compound, space group, system, lab value, functional, result
GeCO4, No. 9, -, -, GGA-PBEsol, electron band mass 0.65 mₑ
HfSSe, P-3m1, -, -, GW (G0W0 from PBE), calculated Eg^dir 1.847 eV
Dion–Jacobson layered perovskite CsLaNb2O7, -, under uniaxial strain of -2% in the [100] direction, -, RPBE, electron band mass 0.51 mₑ
B1 AlN, -, -, AlN (P63mc): volume = 10.43 Å³/atom (diffraction), MACE-MPA-0 (machine-learned potential), average volume per atom 8.3 A^3/atom